Simulation summary

tetragonal NaLi2CrO4 (space group I-42m, #121), P = 10 GPa by SCAN => magnetic moment per atom 0.1 Bohr magnetons per atom
orthorhombic Li2InGaSe2Te2 (space group Aem2, #39) by r²SCAN => conduction-band effective mass 0.25 mₑ
tetragonal ordered Mg0.2Cd0.8O (space group I4/m, #87), uniaxial [100] strain of -2% by HSE => lattice parameter c 4.668 Å, crystallographic density Dx 7.423 g/cc, mean NN distance 2.210 Å, minimum distance from Mg to its nearest neighbors 2.127 Å, maximum first-shell Mg–neighbour separation r_max 2.334 Å, ⟨ε⊥⟩ 0.702 %
Ga2Se3 (space group Pnma) by rev-vdW-DF2 => atomic volume 26 A^3/atom [experiment: Ga2Se3 (Cc): volume 24.56 Å³/atom (diffraction)]
1:2 ordered perovskite Ba3MgTa2O9 by HSE => computed minimum direct energy gap 5.110 eV
rhombohedral ZnPbSn2O6 (space group R3, #146) by GGA-PBEsol => atomic volume 13 A^3/atom
PdSnS2Te (space group C2/m) by HSE => computed Eg 1.6 eV
cubic CrFe3Te4 (space group P-43m, #215) by GGA-PBEsol => density of states within about 0.2 eV of the Fermi energy 1.261 states/eV per atom, electron spin polarization in an energy window around EF -55.18 %, maximum atom-resolved spin moment 2.282 μ_B
orthorhombic Sr2BiPO6 (space group Cmc21, #36), with the lattice vectors of Ca2BiPO6 by HSE => computed minimum direct energy gap 4.526 eV
O'3-NaNiO2, (001)-plane biaxial strain: +0.75% by r²SCAN => atomic volume 10 A^3/atom [experiment: unstrained NaNiO2 (C2/m): volume 9.98 Å³/atom (diffraction)]
orthorhombic MnPSiO (space group Pmc21, #26) by PBEsol+DMFT => computed Eg 0.0 eV
cubic PdP2 (space group Pa-3, #205) by optB88-vdW => atomic volume 16 A^3/atom
monoclinic BaSbO3 (space group C2/m, #12) by vdW-DF2 => computed minimum direct energy gap 1.121 eV [experiment: BaSbO3 (breathing-distorted cubic perovskite, Fm-3m): smallest direct gap 2.54 eV (powder, 300 K, diffuse reflectance spectroscopy)]
tetragonal LiSr2CuO4 (space group P4/mmm, #123) by GGA-PBEsol => conduction-band effective mass 1.28 mₑ
trigonal Cd3Zn5S6Se2 (space group P3m1, #156) by PET-MAD-S 1.6 (machine-learned potential) => VRH shear modulus G 23.38 GPa, Hill-averaged Young's modulus 62.55 GPa, elastic stiffness coefficient c11 95.65 GPa, elastic stiffness coefficient c12 48.68 GPa, elastic stiffness coefficient c13 41.79 GPa, elastic stiffness coefficient c33 124.4 GPa
monoclinic In2Ga3P4As (space group Cm, #8) by r²SCAN => computed Eg 1.2 eV
orthorhombic TaVIr10 (space group Imm2, #44), (001)-plane biaxial strain: +2.4% by r²SCAN => density of states within about 0.4 eV of the Fermi energy 0.881 states/eV per atom, strain-induced change in total energy 31.23 meV atom⁻¹, mean in-plane stress σ∥ (positive = tensile) 13.82 GPa
C16H24I4CuN2 (space group C2) by rVV10 (remark: without LO-TO splitting) => highest phonon wavenumber at q = 0 (without LO–TO splitting) 3183 1/cm
rhombohedral ReFe5Ni (space group R3m, #160) by MACE-MPA-0 (machine-learned potential) => formation energy 0.1 eV/atom
tetragonal BaAuZn2Ge (space group I4mm, #107) by MACE-MPA-0 (machine-learned potential) => VRH shear modulus G 22.89 GPa, Hill-averaged Young's modulus 60.73 GPa, elastic stiffness coefficient c11 90.48 GPa, elastic stiffness coefficient c12 28.73 GPa, elastic stiffness coefficient c13 52.07 GPa, elastic stiffness coefficient c33 81.84 GPa
cubic UPdZn4 (space group F-43m, #216) by r²SCAN => atomic volume 17 A^3/atom
trigonal ordered ZrSe1.2Te0.8 (space group P-3m1, #164), (0001)-plane biaxial strain: -0.5% by r2SCAN+rVV10 => computed Eg 0.0 eV
trigonal RbCrVCl6 (space group P-31c, #163) by HSE => computed Eg 2.1 eV
tetragonal NpRh2Ge2 (space group I4/mmm, #139), uniaxial [001] strain of +1.5% by HSE => density of states within about 0.2 eV of the Fermi energy 0.335 states/eV per atom, electron spin polarization in an energy window around EF 6.43 %, maximum atom-resolved spin moment 3.811 μ_B